Computed values

1. AgIn₂Sn (P4mm, tetragonal): HSE06 frequency of the lowest Γ-point optical mode (negative values denote imaginary frequencies) 18.82 cm⁻¹
2. AlGaTe₃ (Cc, monoclinic), +1% biaxial strain in the (100) plane: HSE06 cell length a 7.415 angstrom, lattice constant b 12.79 angstrom, length of lattice vector c 7.499 angstrom, density 4.821 g cm⁻³, mean nearest-neighbour distance 2.600 angstrom, distance from tellurium to the closest atom in its first coordination shell 2.557 angstrom
3. Ga4AlP2As3 (R3m), +1.5% biaxial strain in the (0001) plane: HSE06 mean atomic volume 22.4 A^3/atom
4. ZnHg₃S₃Se (R3m, rhombohedral): r²SCAN formation enthalpy -0.38 eV/atom
5. GaAl₃PAs₃ (Cm, monoclinic), -1.5% biaxial strain in the (010) plane: PBEsol ΔE vs. the undeformed cell 4.876 meV per atom, average in-plane stress (σxx + σyy)/2 (tensile > 0) -2.371 GPa
6. 2H-gallium phosphide, +0.75% biaxial strain in the (10-10) plane: PET-OMat-S (machine-learned potential) mean atomic volume 21.1 A^3/atom [experiment: unstrained GaP (F-43m): volume = 20.24 Å³/atom (diffraction)]
7. TiRu₂In (Fm3̄m, cubic): r²SCAN average DOS within approximately ±0.2 eV of the Fermi level 0.937 states/eV per atom, ⟨vF⟩ 2.902 10⁵ m/s, Drude plasma energy ħω_p averaged over directions 4.077 eV, product of resistivity and electron mean free path, averaged over directions 10.36 10⁻¹⁶ Ω m²
8. Cu₂ZnSnS₃Se (P1, triclinic), +2% uniaxial strain along [010]: r²SCAN largest Sn–ligand distance in the first coordination shell 2.548 angstrom, average Poisson strain -0.754 %